Calculations on the (201) titanium monosilicide surface [#62] (outer planes as cut: TiSi/Ti/Ti/TiSi at depths of 0.0/0.6/0.7/1.3 Å, axes: 6.5 × 3.6 × 5.0 Å) with optB88-vdW//rev-vdW-DF2 (remark: not checked against measurements) yield a work function of 4.2 eV.
With DFT-PBEsol, we obtain for Cu3Ti surface alloy on Cu(111), confined to the top layer (remark: the added element's arrangement is assumed) a work function of 4.3 eV.
In experiments on NbSi2 (P6222), the work function is 4.19 eV (298 K). With rev-vdW-DF2, we obtain for the (101̄2) niobium disilicide surface [#181] (outer planes as cut: Nb/Nb/Si/Si at depths of 0.0/0.4/0.5/0.8 Å) (remark: not checked against measurements) a work function of 4.0 eV.
With r²SCAN+rVV10, we obtain for Ru3Si surface alloy on Ru(0001), confined to the top layer (remark: the slab's magnetism may be an artefact; the added element's arrangement is assumed) a work function of 4.9 eV.
Calculations on bare NiAl(110) with rev-vdW-DF2 yield a work function of 4.9 eV.
With DFT-r2SCAN, we obtain for (111) cleavage through a layer of substitutional Ga on Si sites in silicon [#227] (Ga coverage 1.95 atoms nm⁻² or 1 per 4 primitive 1×1 cells, no net cell charge, cleavage through a 2.36 Å interlayer gap, Ga on the relaxed free surface after separation) (remark: may depend on the slab's thickness) a work function (of the face with Ga) of 4.8 eV.
With RPBE, we obtain for Al(111) slab a work function of 3.9 eV.
With RPBE, we obtain for W(100) a work function of 4.2 eV.
Measurements on VSi2 (P6222) find a work function of 3.2 eV (298 K). With optB88-vdW//rev-vdW-DF2, we obtain for the (101̄3) vanadium disilicide surface [#180] (outer planes as cut: Si2/V/Si2/Si at depths of 0.0/0.3/0.6/0.9 Å) (remark: not checked against measurements) a work function of 4.6 eV.
Calculations on the (100) CuAl surface [#12] (outer planes as cut: Al/Cu/Cu/Al at depths of 0.0/0.9/1.0/1.9 Å, axes: 12.1 × 4.1 × 6.9 Å) with optB88-vdW//rev-vdW-DF2 (remark: not checked against measurements) yield a work function of 4.3 eV.
With optB88-vdW//rev-vdW-DF2, we obtain for the (102) Rh₂Si surface [#62] (outer planes as cut: Si/Si/Si/Rh at depths of 0.0/0.1/0.2/0.4 Å, axes: 5.5 × 3.9 × 7.4 Å) (remark: not checked against measurements) a work function of 4.9 eV.
When NiSi (Pnma) is measured, the work function is 4.84 eV (approximate value). Calculations on the (001) nickel monosilicide surface [#62] (outer planes as cut: Si/Ni/Ni/Si at depths of 0.0/0.6/1.3/1.9 Å, axes: 5.2 × 3.4 × 5.6 Å) with r²SCAN+rVV10//rev-vdW-DF2 (remark: not checked against measurements) yield a work function of 4.6 eV.
Calculations on the (110) surface of Mo3Si [Pm-3n] (outer planes as cut: Mo2/Mo2/Si2/Mo2 at depths of 0.0/0.9/1.7/2.6 Å) with rev-vdW-DF2 (remark: not checked against measurements) yield a work function of 4.8 eV.
With RPBE, we obtain for a pseudomorphic Ag overlayer on Mo(110) at 1 ML coverage (remark: the clean slab's structure differs between functionals; the added element's arrangement is assumed) a work function of 4.2 eV.
With r²SCAN+rVV10, we obtain for one layer of pseudomorphic Cu on Ir(111) (remark: the added element's arrangement is assumed) a work function of 4.9 eV.
Calculations on the (101) vanadium trialuminide surface [#139] (outer planes as cut: Al/Al/V/Al at depths of 0.0/0.9/1.7/2.6 Å, axes: 3.8 × 3.8 × 8.3 Å) with RPBE//rev-vdW-DF2 (remark: not checked against measurements) yield a work function of 3.7 eV.
As measured, Ni2Si (Pnma) has a work function of 4.94 eV. Calculations on the (111) dinickel silicide surface [#62] (outer planes as cut: Si/Ni2/Si/Si at depths of 0.0/0.2/0.4/0.6 Å, axes: 5.0 × 3.7 × 7.0 Å) with optB88-vdW//rev-vdW-DF2 (remark: not checked against measurements) yield a work function of 4.9 eV.
As measured, NiSi2 (Fm-3m) has a work function of 5.03 eV. Calculations on the (310) nickel disilicide surface [#225] with optB88-vdW//rev-vdW-DF2 (remark: not checked against measurements) yield a work function of 4.9 eV.
With DFT-r2SCAN, we obtain for the (311) surface of MgO [Fm-3m] (16.4 Å slab, relaxed in the 1×1 cell, cut between atomic planes 0.63 Å apart, with O outermost on one side and Mg on the other) (remark: may depend on the slab's thickness) a work function (on the side cut with O outermost) of 5.6 eV and a work function (on the side cut with Mg outermost) of 4.0 eV.
Calculations on the (213) surface of NbAl3 [I4/mmm] (outer planes as cut: Al/Al/Nb/Al at depths of 0.0/0.4/0.7/1.1 Å, axes: 3.8 × 3.8 × 8.6 Å) with RPBE//rev-vdW-DF2 (remark: not checked against measurements) yield a work function of 4.0 eV.
In the lab, TiSi2 (Fddd) shows a work function of 4.53 eV (photoemission in ultrahigh vacuum). With rev-vdW-DF2, we obtain for the (113) titanium disilicide surface [#70] (outer planes as cut: Si/Si/Ti/Ti at depths of 0.0/0.6/0.8/1.4 Å, axes: 4.8 × 8.3 × 8.5 Å) (remark: not checked against measurements) a work function of 4.7 eV.
Calculations on the (3 2 -1) surface of RuAl [Pm-3m] (unreconstructed, vicinal to (110)) with r²SCAN+rVV10 on rescaled PBEsol geometries (remark: not checked against measurements; run without spin, though a magnetic state lies lower) yield a work function of 4.7 eV.
Calculations on the (211) rhodium aluminide surface [#221] with rev-vdW-DF2 (remark: not checked against measurements) yield a work function of 4.6 eV.
With RPBE on rescaled PBEsol geometries, we obtain for the (110) cobalt disilicide surface (CaF2 type, unreconstructed, vicinal of (111), intact Si-Co-Si terrace layer, 2nd lowest-energy edge (PBEsol, midpoint μ), min. CN = 3 at Si, ΔN_Si = +1 per period vs. bulk + terraces) (remark: not checked against measurements) a work function of 4.8 eV.
Calculations on the (3 3 2̄) facet of tantalum metal [#229] (unreconstructed (110) vicinal) with DFT-PBEsol (remark: not checked against measurements) yield a work function of 4.0 eV.
Calculations on the (10-11) surface of WAl5 [P6322] (outer planes as cut: Al/W/Al/Al at depths of 0.0/0.3/0.6/1.0 Å) with RPBE//rev-vdW-DF2 (remark: not checked against measurements) yield a work function of 4.0 eV.
When IrSi (Pnma) is measured, the work function is 5.08 eV (photoemission in UHV). Calculations on the (102) iridium monosilicide surface [#62] (outer planes as cut: Si/Ir/Si/Ir at depths of 0.0/0.1/0.4/1.0 Å, axes: 5.6 × 3.3 × 6.3 Å) with r²SCAN+rVV10//rev-vdW-DF2 (remark: not checked against measurements) yield a work function of 5.1 eV.
Experimentally, Pd2Si (P-62m) has a work function of 5.1 eV. Calculations on the (101̄0) palladium silicide surface [#189] (outer planes as cut: Si/Pd/Pd/Si at depths of 0.0/0.3/1.5/1.9 Å) with rev-vdW-DF2 (remark: not checked against measurements) yield a work function of 4.9 eV.
Calculations on Rh(111) with Ir in a quarter of its top layer with RPBE (remark: the added element's arrangement is assumed) yield a work function of 5.1 eV.
With rev-vdW-DF2, we obtain for the (010) surface of ScSi [Cmcm] (outer planes as cut: Si/Si/Sc/Sc at depths of 0.0/1.6/2.2/4.4 Å, axes: 4.0 × 9.9 × 3.7 Å) (remark: not checked against measurements) a work function of 5.6 eV.
As measured, MoSi2 (I4/mmm) has a work function of 4.5 eV. With RPBE//rev-vdW-DF2, we obtain for the (100) molybdenum disilicide surface [#139] (axes: 3.2 × 3.2 × 7.9 Å) (remark: not checked against measurements) a work function of 4.7 eV.
With r²SCAN on r²SCAN+rVV10 geometries, we obtain for a bare TaC (100) substrate a work function of 3.5 eV.